Formula; Symmetry; Functional; Volume [Å³ per atom]; observed
Pd2SnF12; R-3; r²SCAN; 14; -
Li3In2Se4F; Cmc21; r²SCAN; 23; -
BaFeCo8Si4; I4/mcm; r²SCAN; 13; -
cubic BAs; F-43m; r²SCAN; 14; volume 13.63 Å³/atom (diffraction)
BaMg2O3; Immm; r²SCAN; 13; -
GeBO2; C2; r²SCAN; 15; -
ZrW; R-3m; r²SCAN; 20; -
Y2ZnRuO6; P21/c; r²SCAN; 13; -
Sm2CrNiSi4; Pmmn; r²SCAN; 17; -
GaTi2SbO8; Immm; r²SCANh; 10; -
MgAu3Al5; C2/c; r²SCAN; 19; -
CuSeS3; P21; r²SCAN+rVV10; 20; -
YScZrO5; P21/c; r²SCAN; 13; -
Ba2NiAs2; Immm; r²SCAN; 26; -
Al2Sn2O5; P21; r²SCAN+rVV10; 13; -
Sr2Mo2N5; Pmm2; r²SCAN; 15; -
LaCu3O6; Cccm; r²SCAN; 14; -
B6S; Pbcm; r²SCAN+rVV10; 9; -
Ag2ZrGa; Pmm2; r²SCAN; 18; -
NbCrMnGaC2; P-6m2; GGA-PBEsol; 11; -
SrNb2O6; P4/mmm; r²SCAN; 14; SrNb2O6 (P21/c): volume 13.18 Å³/atom (diffraction)
NiCrF6; R-3; r²SCAN+rVV10; 11; -
KSiON; Ima2; r²SCAN; 13; -
BaY2WTe6; P-1; r²SCAN; 37; -